Simulation summary

At the PBEsol level, LiH (Fm-3m) (remark: without LO-TO splitting) shows an ω<sub>max</sub>(Γ) of 629 cm-1. Experimentally, LiH (Fm-3m) has a highest zone-centre phonon of 592.4 cm⁻¹. According to rVV10, BN (Fmm2) has a formation energy per atom of -1.3 eV atom⁻¹. Experiment gives BN (hexagonal, P63/mmc) a formation enthalpy of -1.3 eV/atom (298 K, fluorine combustion calorimetry). At the PET-OMat-S (machine-learned potential) level, rock-salt cadmium sulfide shows an average volume per atom of 21 Å^3/atom. When CdS (F-43m) is measured, the volume is 24.81 Å³/atom (diffraction). According to PBEsol+D3, GaBP<sub>2</sub> (P3m1) (remark: doubtful: the gap is so narrow that the bands may be inverted) has a hole effective mass m<sub>h</sub>* harmonically averaged over directions of 0.325 m_e.